DFT results

wolframite-type magnesium tungstate / DFT (LDA) / ε_inf: 4.47
Eu9MgB20O41S2 (P63/m) / revPBE / length of lattice vector a: 8.419 Å / length of lattice vector c: 25.469 Å
terbium tetraboride (TbB4) (P4/mbm) / MS2 / elastic stiffness constant C33: 460 GPa / elastic stiffness constant C44: 117 GPa / elastic stiffness constant C66: 142 GPa
Bi2Hg3S2Cl8 (C2/m) / revPBE / volume: 31 Å^3/atom [experiment: volume = 26.40 Å³/atom (293 K, diffraction)]